compound	space group	system	measured	method	computed minimum direct band gap [eV]
demicheleite-(Br) (bismuth sulfobromide)	-	geometry optimized at the r²SCAN+rVV10 level	BiSBr (Pnma): smallest direct gap = 1.97 eV (nanostructure, diffuse reflectance)	HSE	2.82
wulfenite (PbMoO4)	I41/a	on the r2SCAN structure	-	HSE06 with spin-orbit coupling	3.73
LaVO4	P21/c	-	-	BLYP	3.44
La4InSbS9	P41212	-	optical gap = 2.07 eV	HSE	3.21
chalcopyrite silver gallium sulfide	-	-	band gap = 2.69 eV (chalcopyrite, 300 K, direct)	LAK	1.91
ferroelectric lithium tantalate	R3c, rhombohedral	-	smallest direct gap = 4.9 eV (298 K)	MS2	4.13
orthorhombic copper(I) thiocyanate	Pbca, orthorhombic	-	CuSCN (rhombohedral beta-CuSCN, R3m): smallest direct gap = 3.84 eV (film, UV-vis absorption)	PBE0	4.41
Ta3N5	Cmcm	-	-	HSEsol	2.42